Formula & Space group & Method & Volume [Å^3/atom] & measured \\
\hline
D022 TaPd3 & - & revPBE+D3 & 15 & volume = 15.01 Å³/atom (diffraction) \\
lithium hydroxide (LiOH) & P4/nmm & PET-MAD (a learned potential that was trained on r2SCAN), at its own relaxed structure and not DFT's & 9 & volume = 9.08 Å³/atom (diffraction) \\